We ran GGA-PBE on OsSb2 [Pnnm] and found that its volumetric mass density is 10.90 g/cm³, its ⟨d_NN⟩ is 2.653 angstrom, its cell length a is 6.011 angstrom, its b-axis length is 6.759 angstrom, its unit cell dimension c is 3.253 angstrom and its mean distance d_avg of the 4 nearest atoms from the Sb site is 2.736 angstrom. As measured, OsSb2 (Pnnm) has a density of 11.45 g/cm³ (loellingite) and a = 5.941, b = 6.687, c = 3.211 Å (diffraction, on the paper's own axes).